| Compound | Symmetry | Case | experimental value | Method | Remark | Result |
|---|---|---|---|---|---|---|
| w-BN | P6₃mc | uniaxially strained by +3% along [0001] | unstrained BN (cubic): electronic permittivity 4.5 (polycrystal, 298 K, hot-pressed compact of crystallites, infrared reflectivity oscillator analysis) | DFT (r2SCAN) | - | lowest optical-branch frequency at the BZ center (negative for an imaginary mode) 479.7 cm⁻¹; ⟨ε∞⟩ 4.519 |
| Sr5V2InO10 | I4/mmm | - | - | PBE+U | - | V/N 14.5 A^3/atom |
| AlBN₂ | Amm2 | P = 1.5 GPa | - | hybrid DFT (HSE06) | - | calculated E_gap 3.84 eV |
| TiNbAlC | P6̄m2 | - | - | TPSS | - | V/N 14.2 A^3/atom |
| Mg₃ZnO₄ | Pm3̄m | - | - | PBE+U | - | V/N 9.8 A^3/atom |
| NbSiC₂ | P3m1 | - | - | DFT (PBEsol) | - | formation energy per atom 0.03 eV per atom |
| InAl₅As₂Sb₄ | P3m1 | - | - | DFT (PBEsol) | - | conduction-band effective mass 0.07 m_e |
| alpha-GaPO4 | P3121 | - | - | DFT-LDA | doubtful | direction-averaged hole mass mh (harmonic mean) 6.475 m_e |
| Mn₂ZrTiO₆ | R3 | -0.75% (0001) biaxial strain | - | DFT-LDA | - | lattice parameter a 5.141 angstrom; cell length c 14.04 angstrom; calculated density 5.348 g/cm3; average distance from each atom to its closest neighbor 1.966 angstrom; minimum distance from Ti to its nearest neighbors 1.889 angstrom; longest center-to-vertex distance in the Ti coordination polyhedron 2.068 angstrom |
| T2-MgAl₂C₂ | P3̄m1 | -1.2% (0001) biaxial strain | - | MACE-MPA-0+D3(BJ) (machine-learned potential) | - | strain energy 4.536 meV per atom; avg. in-plane stress (+ = tension) -5.534 GPa |
| SrNiO2 | Cmcm | spins alternating (100) planes | - | DFT-LDA | doubtful: it includes the strain energy of another functional's geometry | relative energy E_rel (FM-initialized state taken as zero) 6.50 meV per Ni atom |
| WMo₃S₅Se₃ | Pm | +3% [010] uniaxial strain, lateral dimensions fixed | - | PBE+D3(BJ) | - | strain energy 10.21 meV per atom; longitudinal stress in uniaxial tension (+) or compression (−) 5.746 GPa |
| cubic HfO₂ | - | - | HfO2 (phase not stated): formation enthalpy -271.1 kcal/mol (298 K) | RPBE | doubtful: it includes the strain energy of another functional's geometry | formation energy per atom -3.17 eV per atom |
| GeSi₃ | Pmn2₁ | -0.75% (001) biaxial strain | - | DFT-LDA | - | V/N 19.9 A^3/atom |
| ScInN₂ | R3̄m | +1.6% (0001) biaxial strain | - | DFT (r2SCAN) | - | V/N 12.3 A^3/atom |
| antifluorite Be₂C | - | - | - | MACE-MPA-0 (machine-learned potential) | without LO-TO splitting | highest Γ-point phonon frequency 599 cm⁻¹ |
| Na₂TaNbO₆ | Fm3̄m | +2% [110] uniaxial strain, lateral dimensions fixed | - | HSE06@PBE | - | calculated Eg (direct) 3.716 eV |
| alpha-GeTe | - | - | shear modulus 23.4 GPa (ultrasonic pulse-echo time of flight), Young's modulus 50.9 GPa (resonant ultrasound spectroscopy at room temperature) | vdW-DF-cx | - | VRH shear modulus G 37.85 GPa; VRH Young's modulus 92.27 GPa; single-crystal elastic constant C11 109.3 GPa; single-crystal elastic constant C12 22.33 GPa; single-crystal elastic constant C13 39.10 GPa |
| LaLu2AlO6 | Pmn21 | - | - | hybrid DFT (HSE06) | - | calculated Eg (direct) 5.206 eV |
| Cr₃NiPb₄ | P3̄m1 | - | - | DFT (PBEsol) | - | electronic DOS in a window of about ±0.2 eV centered on the Fermi energy 0.851 states/eV per atom; spin polarization near the Fermi level -20.93 %; maximum local spin moment 3.123 μ_B |
| Ga₅P₃As₂ | R3m | at the lattice parameters of In₅P₃As₂ | - | DFT (PBEsol) | - | average distance from each atom to its closest neighbor 2.552 angstrom; mean bond length between the Ga site and its 4 nearest neighbours 2.582 angstrom |
| WMoN₂ | C2/m | uniaxially strained by +1% along [010] | - | DFT (PBE) | doubtful: the average over energy may be far from the value at the Fermi level itself, and can even change the other way | electronic DOS in a window of about ±0.4 eV centered on the Fermi energy 0.460 states/eV per atom |
| CdZnS₂ | R3m | -2.4% [0001] uniaxial strain, lateral dimensions fixed | - | Stillinger-Weber (force field) | - | strain energy 5.995 meV per atom; longitudinal stress in uniaxial tension (+) or compression (−) -3.771 GPa |
| PtPd₄CoSi₃ | Pm | - | - | WC | - | electronic DOS in a window of about ±0.2 eV centered on the Fermi energy 0.457 states/eV per atom; spin polarization near the Fermi level -41.55 %; maximum local spin moment 0.885 μ_B |
| TiMoN₂ | P4/mmm | at the lattice parameters of TiNbN₂ | - | DFT (PBEsol) | - | electronic DOS in a window of about ±0.2 eV centered on the Fermi energy 0.620 states/eV per atom |
| Al₂AsSb | P3m1 | uniaxially strained by +3% along [11̄00] | - | PET-OMat-S (machine-learned potential) | - | strain energy 6.388 meV per atom; longitudinal stress in uniaxial tension (+) or compression (−) 2.509 GPa |
| CoNiPBr | P3m1 | - | - | PET-OMat-S (machine-learned potential) | without LO-TO splitting | highest Γ-point phonon frequency 371 cm⁻¹ |
| Fe6PtNi5 | P4/mmm | +1.6% uniaxial strain along [110], other dimensions held | - | DFT (PBE) | - | magnetic moment per atom 1.66 μ_B/atom |
| orthorhombic GeSe | - | - | band gap 1.08 eV (indirect) | hybrid DFT (HSE06) | - | calculated E_gap 1.43 eV |
| NaTaSO₂ | P4/mmm | -2% (110) biaxial strain | - | HSE06@PBE | - | calculated E_gap 2.55 eV |
| HfTi2VSi4 | Pmmm | - | - | PET-OMat-S (machine-learned potential) | - | formation energy per atom -0.42 eV per atom |
| Pb₄SSe₂Te | R3m | +0.5% (0001) biaxial strain | - | DFT (PBE) | doubtful | conduction-band effective mass 0.13 m_e |